DFT results

[PBE0@PBE] TaLuO₄ (P-4m2, no. 115): calculated minimum vertical band gap = 5.706 eV
[HSE06 hybrid DFT] TiSnPb₂O₆ (P4/mmm, no. 123): calculated minimum vertical band gap = 3.059 eV
[HSE06 hybrid DFT] Sc₂CH₂ (I-4m2, no. 119): calculated minimum vertical band gap = 2.385 eV
[HSE06 hybrid DFT] rutile CoF₂: calculated minimum vertical band gap = 5.042 eV, highest spin magnetic moment among all atomic sites = 2.768 μ_B [lab value: ordered moment = 2.57 μB (for Co, at a low temperature)]
[DFT (PBEsol)] AgInO (F-43m, no. 216) (remark: doubtful: the gap is so narrow that the bands may be crossed or inverted): calculated minimum vertical band gap = 0.630 eV
[B3LYP] ordered Sn₀.₅Si₀.₅O₂ (Cmmm, no. 65), on the lattice of TiSiO4: calculated minimum vertical band gap = 5.737 eV
[HSE06@PBE] ordered HfTe₀.₅Se₀.₅S, two-dimensional (2D) nanosheet, +0.5% biaxial strain in its plane: calculated minimum vertical band gap = 1.594 eV
[DFT-LDA] LuLaO₃ (P3m1, no. 156), +0.75% uniaxial strain along [11-20]: calculated minimum vertical band gap = 4.282 eV [lab value: LuLaO3 (Pnma): optical gap = 5.6 eV (at an unstated temperature, on a single crystal)]